| formula | space group | method | remark | result | expt. |
|---|---|---|---|---|---|
| layered LiVO2 | R-3m | rVV10 | - | V spin moment 1.25 Bohr magnetons | - |
| 1T-ZrSe₂ | P-3m1 | PBE0 | - | a 3.797 Å; lattice constant c 6.786 Å | a = 3.771, c = 6.129 Å |
| LaVO4 | P21/c | PBE+D3 | - | calculated energy band gap 3.50 eV | band gap 3.4 eV (monoclinic monazite, powder, 300 K, diffuse reflectance) |
| InBr | Cmcm | PET-OMATPES (a learned potential that was trained on r2SCAN), at its own relaxed structure and not DFT's | - | volume per atom 32.8 A^3/atom | volume 32.67 Å³/atom (diffraction) |
| Zr3Al | Pm-3m | SCAN | - | C33 151 GPa; C44 75.1 GPa; C66 75.1 GPa | - |
| SrFe₂As₂ | I4/mmm | vdW-DF2 | in its own antiferromagnetic order | total magnetic moment per atom 0.00 Bohr magnetons per atom | - |
| zero-dimensional perovskite Cs4PbBr6 | R-3c | DFT (PBEsol) | the highest polar mode's | zone-center TO phonon frequency 106 cm-1 | - |
| δ′-LiAl₃ | Pm-3m | vdW-DF2 | - | shear modulus of a randomly oriented polycrystal 35.0 GPa; polycrystalline elastic modulus E 85.8 GPa; polycrystalline Poisson's ratio ν 0.226; C11 116 GPa; C12 20.2 GPa; C13 20.2 GPa | - |